Formula	Space group	Functional	Atomic volume [Å3/atom]	measured
Ba3Zr2MoO9	C2/m	r2SCAN+U	14.5	-
Sn2SiF8	C2/m	r2SCAN+rVV10	15.1	-
Zn2V3O8	C2/m	r2SCAN+U	10.6	-
Sr5P8	C2/m	r2SCAN+rVV10	25.6	-
PdSnSe3	C2/m	r2SCAN+rVV10	26.5	-
CaFeP2O7	P-1	r2SCAN+U	11.6	-
AgCuAl2Se4	I-42m	r²SCAN	23.0	-
Sr2CuF6	Pba2	r²SCAN	15.0	Sr2CuF6 (Cmce): volume 14.88 Å³/atom (diffraction)